WHf2MoSe8 in Pmm2, orthorhombic / PBE+D3(BJ) / density 8.108 g/cm³ / mean distance to the nearest neighbour 2.576 Å / lattice constant a 3.419 Å / lattice constant b 12.61 Å / lattice constant c 6.026 Å / mean distance from Mo to its 6 nearest neighbours 2.562 Å
W2TeSe3 in P3m1, trigonal / rev-vdW-DF2 / density 9.298 g/cm³ / mean distance to the nearest neighbour 2.581 Å / lattice constant a 3.361 Å / lattice constant c 13.36 Å / mean distance from Te to its 3 nearest neighbours 2.727 Å / mean distance from Se to its 3 nearest neighbours 2.553 Å
lutetium oxide in R-3c, rhombohedral / r2SCAN / density 9.721 g/cm³ / mean distance to the nearest neighbour 2.181 Å / lattice constant a 5.631 Å / lattice constant c 14.85 Å / mean distance from O to its 4 nearest neighbours 2.241 Å; vs measured: Lu2O3 (Ia-3): density 9.4 g/cm³ (powder)
Cs3Sn2PbBr9 in P-3m1, trigonal / PBEsol / density 4.445 g/cm³ / mean distance to the nearest neighbour 3.123 Å / lattice constant a 8.195 Å / lattice constant c 10.04 Å / mean distance from Pb to its 6 nearest neighbours 2.936 Å / mean distance from Sn to its 6 nearest neighbours 2.878 Å
Al5GaAs6 in P31m, trigonal / PBE / density 3.848 g/cm³ / mean distance to the nearest neighbour 2.478 Å / lattice constant a 7.003 Å / lattice constant c 6.648 Å / mean distance from Ga to its 4 nearest neighbours 2.489 Å / mean distance from Al to its 4 nearest neighbours 2.480 Å
NaCu4S3O in P3m1, trigonal / PBE / density 4.449 g/cm³ / mean distance to the nearest neighbour 2.187 Å / lattice constant a 3.782 Å / lattice constant c 11.73 Å / mean distance from S to its 4 nearest neighbours 2.211 Å / mean distance from O to its 4 nearest neighbours 2.161 Å
TaNb3PN3 in Pm / r2SCAN / density 9.129 g/cm³ / mean distance to the nearest neighbour 2.277 Å / lattice constant a 5.299 Å / lattice constant b 3.051 Å / lattice constant c 5.992 Å / β of the conventional cell 90.06 °
Ti2MoCo2Si3 in Cmcm, orthorhombic / PBE / density 6.102 g/cm³ / mean distance to the nearest neighbour 2.347 Å / lattice constant a 3.746 Å / lattice constant b 9.458 Å / lattice constant c 12.10 Å / mean distance from Ti to its 15 nearest neighbours 2.865 Å
Sr2CaMgF8 in I4/mmm, tetragonal / PBE / density 3.759 g/cm³ / mean distance to the nearest neighbour 2.330 Å / lattice constant a 5.548 Å / lattice constant c 11.24 Å / mean distance from Ca to its 8 nearest neighbours 2.413 Å / mean distance from Mg to its 8 nearest neighbours 2.287 Å
YScTaNbO8 in P2, monoclinic / PBEsol / density 6.206 g/cm³ / mean distance to the nearest neighbour 1.958 Å / lattice constant a 4.973 Å / lattice constant b 5.596 Å / lattice constant c 5.163 Å / β of the conventional cell 93.81 °
Al3GaTe2Se2 in C2, monoclinic / PBEsol / density 4.827 g/cm³ / mean distance to the nearest neighbour 2.635 Å / lattice constant a 10.01 Å / lattice constant b 7.859 Å / lattice constant c 6.249 Å / β of the conventional cell 127.9 °
Sr4HfZrSn2O12 in I4/m, tetragonal / PBEsol / density 6.471 g/cm³ / mean distance to the nearest neighbour 2.169 Å / lattice constant a 8.062 Å / lattice constant c 8.289 Å / mean distance from Hf to its 6 nearest neighbours 2.058 Å / mean distance from Zr to its 6 nearest neighbours 2.073 Å
K4Na4AsPCl2 in Pm, monoclinic / PBEsol / density 2.042 g/cm³ / mean distance to the nearest neighbour 2.996 Å / lattice constant a 8.060 Å / lattice constant b 4.888 Å / lattice constant c 8.777 Å / β of the conventional cell 90.14 °
Fe6Sn3SiGe2 in P3m1, trigonal / PBEsol / density 7.861 g/cm³ / mean distance to the nearest neighbour 2.468 Å / lattice constant a 5.053 Å / lattice constant c 8.261 Å / mean distance from Ge to its 6 nearest neighbours 2.520 Å / mean distance from Si to its 6 nearest neighbours 2.468 Å
Zn3CdSe2STe in Pmm2 / r2SCAN / density 5.255 g/cm³ / mean distance to the nearest neighbour 2.439 Å / lattice constant a 4.124 Å / lattice constant b 8.205 Å / lattice constant c 5.848 Å / mean distance from Cd to its 4 nearest neighbours 2.607 Å
AlGa3O6 in Cm, monoclinic / PBE / density 5.204 g/cm³ / mean distance to the nearest neighbour 1.878 Å / lattice constant a 12.31 Å / lattice constant b 3.040 Å / lattice constant c 5.838 Å / β of the conventional cell 104.0 °
K2AgP in Cmcm, orthorhombic / PBE / density 3.100 g/cm³ / mean distance to the nearest neighbour 2.916 Å / lattice constant a 9.938 Å / lattice constant b 7.730 Å / lattice constant c 6.054 Å / mean distance from P to its 2 nearest neighbours 2.459 Å; vs measured: a = 9.813, b = 7.694, c = 5.964 Å (diffraction, on the paper's own axes)
SiGeO4 in I-4m2 / PBE / density 2.374 g/cm³ / mean distance to the nearest neighbour 1.635 Å / mean distance from Si to its 4 nearest neighbours 1.617 Å / mean distance from Ge to its 4 nearest neighbours 1.728 Å
InGaSe2 in Pm, monoclinic / PBE+D3(BJ) / density 5.316 g/cm³ / mean distance to the nearest neighbour 2.509 Å / lattice constant a 6.762 Å / lattice constant b 3.887 Å / lattice constant c 8.441 Å / β of the conventional cell 105.3 °
Mg2Cd4Te5S in Cm, monoclinic / r2SCAN / density 4.946 g/cm³ / mean distance to the nearest neighbour 2.689 Å / lattice constant a 7.816 Å / lattice constant b 13.59 Å / lattice constant c 7.815 Å / β of the conventional cell 109.1 °
CoNi2PdGe2Si2 in Pm, monoclinic / PBE / density 7.394 g/cm³ / mean distance to the nearest neighbour 2.337 Å / lattice constant a 5.441 Å / lattice constant b 3.349 Å / lattice constant c 5.968 Å / β of the conventional cell 90.41 °
Fe3NiAs8 in P2/m / PBE / density 7.325 g/cm³ / mean distance to the nearest neighbour 2.355 Å / lattice constant a 5.256 Å / lattice constant b 2.979 Å / lattice constant c 11.96 Å / β of the conventional cell 90.01 °
PtAu2Ga3 in C2, monoclinic / PBEsol / density 12.59 g/cm³ / mean distance to the nearest neighbour 2.572 Å / lattice constant a 7.122 Å / lattice constant b 5.924 Å / lattice constant c 4.995 Å / β of the conventional cell 91.87 °
TiGe3As4O2 in P1 / PBE / density 4.324 g/cm³ / mean distance to the nearest neighbour 2.086 Å / lattice constant a 6.296 Å / lattice constant b 6.373 Å / lattice constant c 6.377 Å / mean distance from Ge to its nearest neighbour 1.859 Å